CoAlGe in Pnma by r2SCAN => B 134 GPa
IrSr₂O₄ in I4/mmm, no. 139 by r2SCAN => B 147 GPa; vs expt.: IrSr2O4 (I41/acd): bulk modulus = 162 GPa (20 K, synchrotron powder XRD in a diamond anvil cell with helium)